Simulation summary

Ag₂HgGeSe₂S₂ in C2; HSE06; calculated smallest direct band-gap energy E_g,dir: 1.08 eV; bandgap calculated with spin–orbit coupling (SOC): 1.04 eV
antiperovskite Sc₃InN; r²SCAN; density: 4.95 g/cm^3; energy relative to the most stable decomposition products: -113 meV/atom; E_coh per atom: 5.13 eV atom⁻¹; Fermi-level density of states: 0.47 per eV per atom
Ta4N5 in I4/m; r²SCAN; modulus of rigidity: 183 GPa; tensile modulus: 460 GPa
LTT Nd₂NiO₄; r²SCAN; enthalpy of formation: -2.90 eV atom⁻¹
BaY2ZnO5 in Pnma; HSE06; cell volume per atom: 13.8 Å³/atom; vs experiment: volume = 13.81 Å³/atom (diffraction)
Hf4ZrN4 in I4/m; r2SCAN, from the Fermi surface; average plasma frequency: 4.47 eV
Te₃Se in C2/m; rev-vdW-DF2; calculated energy gap: 0.00 eV
tritin tetraoxide in P2₁/c; r²SCAN; B_0: 33 GPa
zirconium tin oxide ZrSnO₄ in P2/c, (010)-oriented surface; r²SCAN; E_surf: 1.44 J/m^2
KZn₄SbO₇ in P6₃mc; r²SCAN; phononic thermal conductivity κ_ph parallel to the crystallographic a axis at 300 K from the BTE at the r2SCAN level: 4.78 W/m·K; BTE-calculated b-direction phonon thermal conductivity κ_ph at 300 K in r2SCAN: 4.78 W/m·K; lattice thermal conductivity along the c axis at 300 K (BTE, r2SCAN): 4.41 W/m·K; phonon MFP at 50% of cumulative κ_L at 300 K from the Boltzmann transport equation with r2SCAN: 27.8 nm; average lattice thermal conductivity κ_L at 300 K without isotope scattering (Boltzmann transport equation, r2SCAN): 4.73 W/m·K; four-phonon (4ph) share of scattering among the phonons responsible for heat transport at 300 K from the Peierls–Boltzmann equation in r2SCAN: 19.1 %
Sc-Pt-In compound Sc₃Pt₂In₃ in Cmcm; r²SCAN; second-highest principal plasma energy divided by the highest: 0.84; fraction of incident solar radiation absorbed by a flat surface: 43 %; T_vis (daylight, 10 nm thick film): 32 %; Q_LSP (−ε′/ε″) at 633 nm: 0.18; reflectance at 633 nm: 55 %; reflectance difference between polarizations at 633 nm: 10 points
Pt5HgP in P4/mmm; r²SCAN; density: 18.00 g/cm^3; energy relative to the most stable decomposition products: -5 meV/atom; E_coh per atom: 4.86 eV atom⁻¹; Fermi-level density of states: 0.39 per eV per atom
manganese indium chloride Mn₃In₂Cl₈ in C2/m; r²SCAN; maximum atomic magnetic moment μ_max: 4.44 μ_B; saturation magnetic polarisation J_s: 0.00 T; min(E_non-FM) − E_FM: -2 meV per magnetic atom
erbium iridium oxide Er₅Ir₂O₁₂ in C2/m; Meep, on r2SCAN; wire grid polarizer contrast ratio at 365 nm: 3.5 dB; wire-grid polarizer transmittance at 365 nm: 85 %
SrScSi₄N₇ in P6₃mc, gap: HSE06, wavelength: 589, thickness: 500; r²SCAN; calculated Kane parameter E_p for the transition across the lowest direct bandgap: 0.00 eV
Pb₅TeO₈ in P2₁/c; HSE06; net spin moment: 0.00 Bohr magnetons per atom
hafnium tantalum boride Hf₃Ta₂B₆ in Cmmm; r²SCAN; modulus of rigidity: 207 GPa; tensile modulus: 486 GPa
Ag₂CdGeTe₄ in I-4; strained cells' levels (r2SCAN, without spin-orbit coupling); electron DP constant: 4.9 eV
orthorhombic gadolinium indate; HSE06; calculated energy gap: 4.24 eV
Ni-Cu compound NiCu₃ in Pm-3m; linear response in r2SCAN; electron-phonon mass enhancement parameter λ at the r2SCAN level, after any spin-orbit coupling correction: 0.10
AgCuGeSe₃ in Cc; HSE06; net spin moment: 0.00 Bohr magnetons per atom
BiTeSe in C2/m; r2SCAN+rVV10; density: 7.41 g/cm^3; energy relative to the most stable decomposition products: 43 meV/atom; E_coh per atom: 2.87 eV atom⁻¹
potassium lithium sulfide KLiS in P4/nmm; r2SCAN+rVV10; density: 2.04 g/cm^3; energy relative to the most stable decomposition products: -51 meV/atom; E_coh per atom: 3.32 eV atom⁻¹
CuHg2AlS4 in I-4, temperature: 300; GGA-PBEsol; κ_lat,c (300 K, BTE, PBEsol): 1.17 W/m·K